Simulation summary

Ba(SeH)I [Pnma] by r2SCAN+rVV10 → formation energy from the elements -1.40 eV atom⁻¹
AuCu3-type ThSn₃ [Pm-3m], non-spin-polarized by r2SCAN+rVV10 → formation energy from the elements -0.47 eV atom⁻¹
tetragonal NaTaO₃ by DFT (r2SCAN) → formation energy from the elements -2.89 eV atom⁻¹; vs observed: NaTaO3 (orthorhombic perovskite, Pnma): formation enthalpy -1378 kJ/mol (powder, 298 K, oxide melt solution calorimetry with thermochemical cycle)
HfCuSiAs [P4/nmm] by r2SCAN+rVV10 → formation energy from the elements -0.61 eV atom⁻¹
HgTaS2 [P-6m2] by r2SCAN+rVV10 → formation energy from the elements -0.89 eV atom⁻¹
BaAg₂Tl [Pmma] by DFT (PBEsol) → formation energy from the elements -0.25 eV atom⁻¹
PdPt₄Cd₄ [I4/mmm] by DFT (r2SCAN) → formation energy from the elements -0.33 eV atom⁻¹
SrMg2Pt2 [I4/mmm] by DFT (r2SCAN) → formation energy from the elements -0.85 eV atom⁻¹
YBr₃ [R-3] by HSE06+D3 → formation energy from the elements -2.10 eV atom⁻¹; vs observed: formation enthalpy -845.6 kJ/mol (298 K, solution calorimetry in 4 N HX)
AcAgBi₂ [P4/nmm] by DFT (r2SCAN) → formation energy from the elements -0.67 eV atom⁻¹
Ca2Al3Si [R-3m] by DFT (PBEsol) → formation energy from the elements -0.37 eV atom⁻¹
Ba2HfSnO6 [Fm-3m] by DFT (r2SCAN) → formation energy from the elements -3.08 eV atom⁻¹